scandium gallium aluminum oxide ScGaAl2O6 (R3m, no. 160)
functional: PBEsol
remark: without LO-TO splitting
highest phonon wavenumber at q = 0 (without LO–TO splitting): 720 cm^-1

intermetallic Ag2Cu (P4/nmm, no. 129)
functional: AM05
remark: doubtful: it includes the strain energy of another functional's geometry
E_form: 0.0 eV per atom

half-Heusler YNiBi (F-43m, no. 216), at 8 GPa
functional: PBEsol
remark: doubtful: the gap is so narrow that the bands may be inverted
directional harmonic mean hole mass ⟨1/m_h*⟩⁻¹: 0.228 mₑ
expt.: YNiBi (F-43m) at ambient pressure: hole mass = 0.4 m_e (powder, 300 K, density-of-states mass from Seebeck and Hall data)

ordered MoGe0.5Sn0.5 (R-3m, no. 166)
functional: HISS
remark: without LO-TO splitting
highest phonon wavenumber at q = 0 (without LO–TO splitting): 353 cm^-1

barium cuprate (Cmmm, no. 65)
functional: HSE06
D(E) averaged from about 0.4 eV below to about 0.4 eV above E_F: 0.149 states/eV per atom

intermetallic YCo2Ni2Sn (Cmmm, no. 65)
functional: HSE06
E_form: -0.4 eV per atom

potassium calcium lead oxide K2CaPbO4 (P2/m, no. 10)
functional: HISS+SOC
remark: without LO-TO splitting
highest phonon wavenumber at q = 0 (without LO–TO splitting): 525 cm^-1

LaCu2BiO2Se2 (P4mm, no. 99), +0.5% biaxial strain in the (100) plane
functional: HSE06
cell parameter along the c axis: 8.961 Å
density ρ: 7.711 g/cm3
average nearest-neighbour interatomic distance: 2.415 Å
smallest first-neighbour distance of oxygen: 2.300 Å
largest O–ligand distance in the first coordination shell: 2.398 Å
out-of-plane strain ε_⊥ for the (100) orientation: -0.325 %

Li2CuBiS4 (I-42m)
functional: HSE06
compression modulus: 41 GPa

ZrRu2Sn (Fm-3m)
functional: r2SCAN
D(E) averaged from about 0.2 eV below to about 0.2 eV above E_F: 0.087 states/eV per atom

beryllium zinc sulfide BeZnS2 (P-4m2, no. 115), +3% biaxial strain in the (001) plane
functional: PBEsol
theoretical E_g (direct): 3.006 eV

GaGeSb (R-3m, no. 166)
functional: HSE03
D(E) averaged from about 0.2 eV below to about 0.2 eV above E_F: 0.042 states/eV per atom

lithium tantalum nitride LiTaN2 (I-42d, no. 122)
functional: HSE06
theoretical bandgap energy: 3.0 eV

ordered Cd0.5Hg0.5Se (P4/mmm, no. 123)
functional: SCAN
remark: doubtful: it includes the strain energy of another functional's geometry
E_form: -0.3 eV per atom

magnesium cadmium selenide MgCd2Se3 (Cc, no. 9)
functional: optB88-vdW
remark: doubtful: it includes the strain energy of another functional's geometry
E_form: -0.8 eV per atom

GaAlNAs (P-4m2, no. 115)
functional: HSE06
compression modulus: 115 GPa

intermetallic Zr3RhPd2Al3 (P-62m, no. 189)
functional: PBEsol
compression modulus: 151 GPa

intermetallic ZrRuGa (P-62m, no. 189)
functional: PET-OMat-S (machine-learned potential)
Hill-averaged shear modulus G_H: 65.42 GPa
Hill-averaged Young's modulus: 173.0 GPa
elastic modulus C11: 248.5 GPa
elastic modulus C12: 107.2 GPa
elastic modulus C13: 142.1 GPa
elastic modulus C33: 184.2 GPa

ordered AlP0.5Sb0.5 (C2/m, no. 12), on the lattice of Ga2PSb
functional: HSE06
remark: without LO-TO splitting
highest phonon wavenumber at q = 0 (without LO–TO splitting): 303 cm^-1

LaGaSiN (P4/nmm, no. 129)
functional: PBEsol
remark: without LO-TO splitting
highest phonon wavenumber at q = 0 (without LO–TO splitting): 814 cm^-1

intermetallic CaIn3Zn (I4mm, no. 107)
functional: PBEsol
ρ_0 × λ (∥ c): 54.42 10⁻¹⁶ Ω m²

tungsten iridium oxide WIr3O8 (R-3, no. 148)
functional: HSE06
D(E) averaged from about 0.4 eV below to about 0.4 eV above E_F: 0.170 states/eV per atom

2H-metallic silver, +2.25% shear strain between [0001] and [11-20]
functional: HSE12s
D(E) averaged from about 0.2 eV below to about 0.2 eV above E_F: 0.252 states/eV per atom
mean carrier speed at the Fermi energy: 14.63 10⁵ m/s
strain energy per atom: 0.157 meV atom⁻¹
shearing stress: 0.345 GPa

ordered NaBr0.5I0.5 (R-3m, no. 166)
functional: optB88-vdW
lowest zone-center optical phonon frequency (negative if imaginary): 63.35 cm^-1